Computed values

Ba2ZrSnO6 (No. 123), Hf_Zr, 1 in 4 | PBE | a: 4.219 Å | length of lattice vector c: 8.369 Å | average distance from the dopant site to its 6 nearest neighbors: 2.097 Å | relative variation of the volume per atom: -0.327 %
3R-niobium disulfide (No. 160), 2D slab, 2 layers | r2SCAN | electronic DOS in a window of about ±0.2 eV centered on the Fermi energy: 0.830 states/eV per atom
In2AlGaS6 (No. 1) | r2SCAN | alloy formation enthalpy from the Cc parent compounds InGaS3 and InAlS3: 0.446 meV per atom
GeSi5N8 (No. 6), Li_i×, 28-atom cell, from the pure elements | PBEsol | E_form: 1.76 eV
TaNbN (No. 156), substitutional vanadium impurity at the tantalum site, 1 in 9 | PBEsol | ΔE_sub: 0.08 eV
Li3PS4 (I-42m), (100) surface, 5.5 Å film | PBEsol | valence band maximum below the vacuum level: 5.70 eV
Na7Al3O8 (P-1), Si substituting for Al (site 2 of 3), 1 in 6 | r2SCAN | a: 5.840 Å | cell parameter along the b axis: 7.940 Å | length of lattice vector c: 11.37 Å | average distance from the dopant site to its 4 nearest neighbors: 1.651 Å | relative variation of the volume per atom: 1.447 %
Pt2Mo-type VNi2 (Immm), (001) surface, 11.3 Å film | SevenNet-l3i5 (machine-learned potential) | surface formation energy: 2.62 J/m2
arsenic(III) sulfide (No. 14) | PBE+D3(BJ) | a: 4.029 Å | cell parameter along the b axis: 9.357 Å | length of lattice vector c: 12.22 Å | mass density: 3.748 g/cm^3 | average nearest-neighbor distance: 2.295 Å | lattice parameter β (conventional cell): 108.8 ° [lab value: a = 4.22, b = 9.57, c = 11.46 Å (monoclinic layered orpiment, powder XRD, on the paper's own axes), density 3.5 g/cm³ (orpiment, specific gravity)]
Ni5Au7AgIn3 (Amm2), Ga substituting for In (next to 10 Au and 2 Ni), 1 in 6 | r2SCAN (remark: doubtful: it includes the strain energy of another functional's geometry) | ΔE_sub: 0.17 eV
sodium tetrachlorobismuthate (No. 12), 2D slab, 1 layer | HSEsol | calculated band gap E_g: 3.69 eV
scheelite-type thorium germanate | r²SCAN+D3(BJ)-ATM | average volume per atom: 12.7 Å³/atom [lab value: ThGeO4 (I41/amd): volume 14.24 Å³/atom (diffraction)]
Al2PbGeI2 (No. 156) | LDA | heat of formation: -0.28 eV/atom
magnesium oxide, V_O×, 54-atom cell, Mg-rich | LAK (remark: doubtful: it includes the strain energy of another functional's geometry) | E_form: 1.35 eV
Ca2Cl3F (No. 224) | PBEsol | electron effective mass: 0.72 m₀
(11-20) NaBeAs surface (No. 194), 9.6 Å film | HSEsol | calculated band gap E_g: 2.13 eV